First-principles data

- CuLaMo2O8 [I-4], under 4 GPa: PET-OMAD-S (machine-learned potential) volume 12.4 Å³/atom
- trigonal magnesium antimonide: PET-OMAD-S (machine-learned potential) volume 25.7 Å³/atom; vs observed: volume = 26.18 Å³/atom (diffraction)